Computed values

Q: What does PBE give for rhombohedral Sc2InAlN4 (scandium indium aluminum nitride) in R3m (ordered, space group R3m, 30% unlike pairs)?
A: The average volume per atom is 11.2 A^3/atom.

Q: What does PBE give for TiPtS4 in P2/m (remark: doubtful: it includes the strain energy of another functional's geometry)?
A: The ΔHf is -0.90 eV atom⁻¹.

Q: What does HSE06@PBE give for rhombohedral Cs2HF in R-3m?
A: The calculated band gap Eg is 4.20 eV.

Task: estimate the GW (G0W0 from PBE) result for tetragonal In2PAs in P-4m2.
Answer: calculated band gap Eg 0.62 eV

Q: What does PBEsol give for tetragonal CsKHCl in P4mm?
A: The lowest ω_opt(Γ) (< 0 if imaginary) is 40.45 cm⁻¹, the orientationally averaged electronic relative permittivity εr,∞ is 2.639, the static refractive index n(0) averaged over directions is 1.625 and the birefringence n∥ − n⊥ relative to the optic axis is -0.040.

Task: estimate the PBEsol result for hexagonal CoCd intermetallic in P-6m2 (at the lattice parameters of CoZn).
Answer: DOS near EF (about ±0.2 eV) 1.164 states/eV per atom, mean Fermi velocity ⟨vF⟩ 2.493 10⁵ m/s, spin polarization near EF -53.02 % and highest spin magnetic moment among all atomic sites 1.064 Bohr magnetons

Task: estimate the PBEsol result for cubic NaSn3 intermetallic in Pm-3m (uniaxial [001] strain of -1.2%) (remark: doubtful).
Answer: mean Fermi velocity ⟨vF⟩ 7.095 10⁵ m/s

Q: What does HSE06 give for Cd3Se2Te in P3m1?
A: The calculated Eg^dir is 0.680 eV.

Task: estimate the SevenNet-0 (machine-learned potential) result for hexagonal Hf2Ru2AsP in P-6 ((0001) in-plane biaxial strain of +2%).
Answer: energy relative to the unstrained structure 5.632 meV/atom and average in-plane normal stress (+ tensile, − compressive) 2.918 GPa

Q: What does rev-vdW-DF2 give for monoclinic ZrSnP2I2 in Pm?
A: The average volume per atom is 30.0 A^3/atom.

Q: What does r²SCAN give for TaNbN2 in Cm (-1% biaxial strain in the (010) plane)?
A: The a-axis lattice constant is 16.72 angstrom, the unit-cell parameter b is 3.278 angstrom, the cell parameter along the c axis is 5.627 angstrom, the calculated density is 9.754 g/cm^3, the average distance from each atom to its closest neighbor is 2.050 angstrom and the minimum distance from Nb to its nearest neighbors is 2.037 angstrom.

Task: estimate the r²SCAN result for tetragonal PbTiO2Se in P4/mmm.
Answer: calculated density 7.370 g/cm^3, average distance from each atom to its closest neighbor 2.280 angstrom, a-axis lattice constant 3.993 angstrom, cell parameter along the c axis 5.172 angstrom and average of the 2 shortest interatomic distances from the Se site 2.586 angstrom

Task: estimate the PBE result for Bi in P63/mmc.
Answer: DOS near EF (about ±0.2 eV) 0.641 states/eV per atom, mean Fermi velocity ⟨vF⟩ 11.11 10⁵ m/s and energy relative to the R-3m phase 140.6 meV/atom

Q: What does PBEsol give for monoclinic Ga3AlN2P2 in Cm?
A: The DOS near EF (about ±0.2 eV) is 0.085 states/eV per atom.

Task: estimate the PET-OMat-S (machine-learned potential) result for tetragonal LiMnVF6 (lithium manganese vanadium fluoride) in P4_2nm ((110) in-plane biaxial strain of -1.5%).
Answer: energy relative to the unstrained structure 2.697 meV/atom and average in-plane normal stress (+ tensile, − compressive) -2.438 GPa

Q: What does LDA give for Pb4Te3Se in Pm-3m (-2% uniaxial strain along [110])?
A: The average volume per atom is 30.6 A^3/atom.

Q: What does PET-OMat-S (machine-learned potential) give for Fe3TeO6 in R3?
A: The c44 is 45.04 GPa, the VRH Poisson's ratio is 0.316, the longitudinal acoustic velocity (polycrystalline average) is 5.800 km s⁻¹, the aggregate shear-wave velocity VS is 3.007 km s⁻¹ and the elastic Debye temperature θD is 440.5 K.

Q: What does HSE06@PBE give for Pb4HgSnS6 in P-3m1?
A: The calculated Eg^dir is 0.707 eV.

Q: What does PBE0@PBE give for tetragonal HfSnO4 (hafnium tin oxide) in P-4m2?
A: The calculated Eg^dir is 4.372 eV.

Task: estimate the PET-OMat-S (machine-learned potential) result for orthorhombic Pb4C3Ge in Pmm2 (remark: doubtful: it includes the strain energy of another functional's geometry).
Answer: ΔHf 1.09 eV atom⁻¹

Task: estimate the PBE result for rhombohedral Al4NPSb2 in R3m (pressurized to 2 GPa).
Answer: average volume per atom 21.9 A^3/atom

Q: What does PBEsol give for rhombohedral In2Al3NAs4 in R3m?
A: The calculated density is 4.665 g/cm^3, the average distance from each atom to its closest neighbor is 2.347 angstrom, the a-axis lattice constant is 3.961 angstrom, the cell parameter along the c axis is 49.07 angstrom and the average first-shell bond length around the Al site is 2.339 angstrom.

Q: What does r2SCANh give for trigonal In6SbAs5 in P3m1 (-3% [0001] uniaxial strain, lateral dimensions fixed) (remark: doubtful: the run may have ended in a false, metastable or unconverged electronic or spin state)?
A: The calculated Eg^dir is 0.166 eV.

Task: estimate the PBE result for orthorhombic Sr2ZrTiO6 (strontium zirconium titanium oxide) in Amm2 (input geometry with Cm symmetry).
Answer: calculated band gap Eg 2.93 eV

Q: What does B3LYP give for cubic perovskite KSnI3 in Pm-3m?
A: The calculated band gap Eg is 1.46 eV.

Q: What does LDA give for trigonal LiAlS2 (lithium aluminum sulfide) in P3m1?
A: The c33 is 68.25 GPa and the c44 is 13.24 GPa.

Q: What does PBEsol give for rhombohedral Nb4WSi5 (niobium tungsten silicide) in R-3m?
A: The ΔHf is -0.11 eV atom⁻¹.

In experiments on unstrained NaBr (Fm-3m), the Young's modulus is 29 GPa, the C11 is 48 GPa (4.2 K) and the C12 is 10.01 GPa (300 K). In experiments on unstrained NaBr (rock salt, Fm-3m), the shear modulus is 11.57 GPa (295 K, Hill average of single-crystal constants, ultrasonic pulse).
Task: estimate the PBEsol result for cubic NaBr (sodium bromide) in Fm-3m (at the lattice parameters of AgBr).
Answer: hole effective mass mh* harmonically averaged over directions 0.838 m₀, Voigt–Reuss–Hill shear modulus 16.74 GPa, Hill-averaged Young's modulus 43.85 GPa, c11 84.51 GPa and c12 15.26 GPa

Task: estimate the r²SCAN result for hexagonal TiMoN2 (titanium molybdenum nitride) in P6_3/mmc (remark: without LO-TO splitting).
Answer: highest Γ-point phonon frequency 597 cm⁻¹

Q: What does PBEsol give for rhombohedral Li2NbVO6 (lithium niobium vanadium oxide) in R3?
A: The ΔHf is -2.50 eV atom⁻¹.

Task: estimate the revPBE+D3(BJ) result for CdHgSSe in R3m (-1.5% uniaxial strain along [0001]).
Answer: lowest ω_opt(Γ) (< 0 if imaginary) 17.56 cm⁻¹

Q: What does PBE0@PBE give for rhombohedral PbMgS2 (lead magnesium sulfide) in R3m?
A: The calculated Eg^dir is 3.046 eV.